Computed values

With PBEsol+D3(BJ), we obtain for cubic cesium tin chloride a volume of 32.6 Å³ per atom. Measurements on CsSnCl3 (Pm-3m) find a volume of 33.35 Å³/atom (diffraction).
Calculations on intermetallic YNiPb3 (space group Cmmm) with LAK yield a density of states within about 0.2 eV of the Fermi level of 0.492 states/eV per atom.
With PET-OMat-S (machine-learned potential), we obtain for Nb3CrC2 (niobium chromium carbide) (space group Cm) (remark: without LO-TO splitting) a top optical phonon of 706 cm⁻¹.
Calculations on SnGe2SiS5 (space group Cm) with r2SCAN yield a calculated band gap of 0.82 eV.
With optB88-vdW, we obtain for L10 NiFe (space group P4/mmm) (remark: doubtful: it includes the strain energy of another functional's geometry) an energy of formation of -0.04 eV per atom.
With WC, we obtain for Cd4Se3S (space group Pm-3m) (+2% biaxial strain in the (001) plane, other dimensions held) (remark: doubtful) a density of states within about 0.2 eV of the Fermi level of 0.159 states/eV per atom.
Calculations on MgZn3O4 (magnesium zinc oxide) (space group P-4m2) (+4.5% uniaxial strain along [110], other dimensions held) with PBEsol yield a mean distance to the nearest neighbour of 2.000 Å, a shortest distance from O to its first shell of neighbours of 2.000 Å and a longest distance from O to its first shell of neighbours of 2.005 Å.
Calculations on TaNbV2O10 (tantalum niobium vanadium oxide) (space group Pm) with revPBE yield a calculated smallest direct gap of 1.726 eV.